| Formula | Symmetry | Case | Theory | Remark | Result | lab value |
|---|---|---|---|---|---|---|
| PbSnSSe | R3m | - | B3PW91 | - | theoretical E_gap 0.70 eV | - |
| Hf5Cr | P4/mmm | - | OFR2 | doubtful: it includes the strain energy of another functional's geometry | formation enthalpy 0.09 eV per atom | - |
| barium aluminum tantalate | Fm-3m | - | r2SCAN | - | atomic volume 12.7 A^3/atom | - |
| In2Ga3Sb5 | I-4m2 | - | PBEsol+D3 | - | theoretical E_gap 0.00 eV | Ga0.6In0.4Sb (alloy, F-43m): band gap = 0.4 eV (polycrystal, 300 K, electrical and optical) |
| La3Fe6Si2Ge | C2/m | - | r²SCAN+rVV10 | - | total magnetic moment per atom 0.91 Bohr magnetons per atom | - |
| BaVAsO6 | P312 | - | PBEsol | - | wavenumber of the lowest-lying optical phonon at the Brillouin zone centre (negative if imaginary) -86.98 cm^-1; average high-frequency dielectric constant 4.813; direction-averaged n(0) 2.194 | - |
| La4Sc2O9 | P3m1 | - | HSE06 | - | theoretical Eg (direct) 4.779 eV; harmonic average of the effective mass of holes over crystal directions 4.890 m_0 | - |
| Ru2CO | I4_1/amd | - | HSE06 | - | theoretical E_gap 0.00 eV | - |
| zinc aluminate spinel | - | under biaxial strain of -3% in the (110) plane | optB88-vdW | - | atomic volume 9.4 A^3/atom | unstrained ZnAl2O4 (Fd-3m): volume = 9.44 Å³/atom (diffraction) |
| scheelite-type CaMoO4 | I41/a | -1% uniaxial strain along [001] | r2SCAN | - | low-frequency dielectric constant 10.9 | unstrained CaMoO4 (scheelite, tetragonal, I41/a): static permittivity = 10.79 (ceramic, microwave dielectric measurement) |
| SnGeSe4 | C2 | - | vdW-DF2 | doubtful: it relaxed to a cell whose proportions differ from the given one's by over 8% | theoretical E_gap 0.65 eV | - |
| SnPb2O4 | P1 | - | DSH+SOC | - | theoretical E_gap 3.29 eV | - |